Simulation summary

compound; space group; case; functional; remark; calculated E_gap [eV]; expt.
ordered Mg0.25Hg0.75S0.5Se0.5; No. 160; in the MgCd3S2Se2 lattice; SCAN+rVV10; -; 0.00; -
Cd3SSe2; P3m1; -; GW (G0W0 from r2SCAN); -; 1.52; -
InSbSe3; No. 36; -; LDA; -; 0.27; InSbSe3 (α, orthorhombic): band gap = 1.1 eV
C8H12O4; No. 2; -; PBEsol+D3(BJ); -; 2.97; -
As4O7S; No. 2; -; HSE06+D3(BJ); -; 4.15; -
YSc2InP; P4/mmm; -; HSE06; -; 0.00; -
LiHg2TlTe4 (lithium mercury thallium telluride); No. 121; -; HSE06; -; 0.77; -
CrHf2Pd intermetallic; No. 225; -; PBEsol+SOC; -; 0.00; -
LaIrAs; I41md; -1.5% uniaxial strain along [100]; PBEsol; -; 0.00; unstrained LaIrAs (I41md): band gap = 0 eV (a metal, no gap)
CuAl2Se4; R-3m; -; HSE06+D3(BJ); -; 0.00; -
TiSn2O6; P-31m; on the lattice of ZrSn2O6; evGW0@PBEsol; -; 3.90; -
C2N2Se2Sn; No. 2; at a pressure of 3 GPa; GW (G0W0 from r2SCAN); -; 3.24; -
ordered Sn0.5Si0.5O2; No. 160; -; HSE06; doubtful: the cells may differ in a second way, such as a distortion that only some of them made, so their differences needn't come from the stated change; 4.65; -
ZrCo4Cu intermetallic; No. 216; tetrahedral spin order; BLYP; -; 0.00; -
LaLuCu2Ni2 intermetallic; No. 164; -; HSE06; -; 0.00; -
Ti4Mn3Rh; P4/mmm; -1.5% uniaxial strain along [110]; PBEsol; -; 0.00; -
Hg4P2BrCl; I-4; -; HSE12s; -; 1.64; -
Ti3N; P6322; -; r2SCAN-L; -; 0.00; -
Cu4La4O4SSe3; No. 99; uniaxial strain ε = -0.8% along [110]; GW (G0W0 from HSE06); -; 2.82; -
chalcopyrite CdGeP2; -; +2.4% (110) biaxial strain; LAK; -; 1.19; unstrained CdGeP2 (I-42d): band gap = 1.72 eV
ordered Al0.25In0.5Ga0.25P0.75Sb0.25; No. 6; -0.8% (001) biaxial strain; HSE06; -; 1.10; -
KYbBr3 (potassium ytterbium bromide); No. 221; +1.5% (111) biaxial strain; r²SCAN; "doubtful: two programs disagree under PBEsol; 4f levels left out"; 4.60; -
CaCuCl6 (calcium copper chloride); No. 148; -; r²SCAN; -; 0.00; -
CaWO4; I41/a; -; r²SCAN; -; 4.49; -